First-principles data

Calculations on HfSi₅N₈ [I4̄] with GLLB-SC yield a mean electron effective mass of 0.48 m_e.
With DFT-PBEsol, we obtain for CuGaCl₄ [Cmmm] (at 6 GPa) a volume of 18.2 Å³/atom. As measured, CuGaCl4 (P-42c) at ambient pressure has a volume of 24.90 Å³/atom (288 K, diffraction).
With MACE-MPA-0 (machine-learned potential), we obtain for K2SrNiN6O12 [Fm-3] (at 3 GPa) a volume of 13.0 Å³/atom. When K2SrNiN6O12 (Fm-3) at ambient pressure is measured, the volume is 13.18 Å³/atom (diffraction).
With PBE+D3(BJ), we obtain for Zn₂Ga₂Te₅ [P3̄m1] a lattice constant a of 4.046 Å, a lattice constant c of 15.52 Å, a density of 6.854 g/cm³ and a mean distance to the nearest neighbour of 2.799 Å.
Calculations on Ruddlesden-Popper Sr2ZrO4 [I4/mmm] (+0.5% uniaxial strain along [110]) with revPBE yield a calculated band gap of 3.26 eV.
Calculations on cubic perovskite PbMoO3 [Pm-3m] (at 2 GPa) with DFT (LDA) yield a density of states within about 0.2 eV of the Fermi level of 0.397 states/eV per atom.
Calculations on Bi₃SbS₆ [R3̄m] with PBE+D3(BJ) yield a hole mass (harmonic mean over directions) of 0.357 m_e, a shear modulus (Hill average) of 24.01 GPa, a Young's modulus (Hill average) of 59.34 GPa, an elastic constant C11 of 96.65 GPa and an elastic constant C12 of 27.36 GPa.
Calculations on Ni3Cd3Se4 [Pm] with DFT-PBE yield a calculated band gap of 0.00 eV.